Computed values

PW91 predicts that rhombohedral Cd7S6Se (No. 160) (-1% (0001) biaxial strain) has a hole effective mass (harmonic mean over directions) of 0.387 m_e, a strain energy of 1.485 meV atom⁻¹ and a mean biaxial stress (tension positive) of -0.874 GPa.
SevenNet-l3i5 (machine-learned potential) gives IrCuCd4Al2 (R3m) an average volume per atom of 19.7 Å^3/atom.
GFN1-xTB (tight binding) gives monoclinic ordered GaP0.2As0.8 (No. 8) a Debye temperature ΘD from the average sound velocity of 291.0 K.
DFT (LDA) gives OsRh3B8 (Amm2) (-1.6% biaxial strain in the (001) plane) an average volume per atom of 8.7 Å^3/atom.
DFT-PBE predicts that cubic BaReO3 (No. 221) (+0.5% (111) biaxial strain) has a length of lattice vector a of 4.055 Å, a density ρ of 9.256 g/cm3, a mean nearest-neighbour (NN) spacing of 2.193 Å, a shortest center-to-vertex distance in the Re coordination polyhedron of 2.027 Å, a longest Re–neighbour distance in the first coordination sphere of 2.027 Å and a lattice strain Δd/d0 of the (111) planes of -0.452 %.
GW (G0W0 from PBE) predicts that TlInS2-II (R-3m) (+6.75% shear strain between [0001] and [11-20]) has a calculated lowest direct band-gap energy E_dir of 1.650 eV. In the lab, unstrained TlInS2 (monoclinic layered, C2/c) shows a smallest direct gap of 2.28 eV (300 K, optical measurements).
DFT-PBEsol predicts that tetragonal Gd2AuBi4 (No. 115) has an average volume per atom of 28.0 Å^3/atom.
PBE+U gives orthorhombic EuAuHg2In3 (No. 59) a largest atomic spin magnetic moment of 6.760 μB.